Calculated properties

In the lab, TaS2 (P-3m1) shows a work function of 5.2 eV. PBE+D3(BJ) predicts that a sheet of 1T-tantalum disulfide [P-3m1] (N = 4 layers) has a work function of 5.1 eV.

DFT (LDA) gives the (11-20) facet of RuIr [R-3m] (8.1 Å thick) a calculated band gap of 0.0 eV.

Measurements on Ca2PbO4 (Pbam) find an optical gap of 2.94 eV (from a Tauc plot, at an unstated temperature, by diffuse reflectance, on a powder). HSE06@PBE predicts that the (010) facet of calcium plumbate [Pbam] (19.8 Å thick) has a calculated band gap of 2.7 eV.

PBE+D3(BJ) gives neutral V<sub>Zr</sub> in ZrSnS<sub>2</sub>Te<sub>2</sub> [P3m1] (24-atom supercell, elemental reference states) (remark: doubtful: the cell, or its vacuum, may be too small for this result) a defect formation energy of 4.9 eV.

DFT-PBEsol predicts that neutral V<sub>O</sub> (next to 2 Fe and 2 Sc) in FeScO<sub>3</sub> [R32] (40-atom supercell, elemental reference states) has a defect formation energy of 4.4 eV.

DFT-PBEsol gives Sn substituting for Bi in Na3BiO4 [P2/c] (1 in 4) a net spin moment of the cell of 1 μB and a largest spin moment on one atom of 0.307 μB.

DFT-HSE06 predicts that a sheet of germanium selenide has an ionization potential of 4.4 eV.

DFT-PBEsol predicts that a (10-10) film of germanium telluride (thickness t ≈ 7 Å) has a lattice constant a of 4.089 Å, a lattice constant b of 7.189 Å, a mean distance to the nearest neighbour of 2.782 Å and a height between the outermost atoms of 6.080 Å.

PBE+D3(BJ) predicts that ordered In<sub>0.5</sub>Ga<sub>0.5</sub>Se<sub>0.5</sub>Te<sub>0.5</sub> [R3m] has an energy of formation of -0.4 eV per atom.

DFT-PBEsol gives cubic Laves phase TaCr<sub>2</sub> (remark: doubtful) a density of states within about 0.4 eV of the Fermi level of 0.953 states/eV per atom.

PBE+D3 gives BiSbSeTe<sub>2</sub> [R3m] a volume of 32 Å³ per atom.

DFT-PBEsol gives the (11-20) surface of Ga2AlAs3 [P3m1] (6.0 Å film) an ionization potential of 5.2 eV.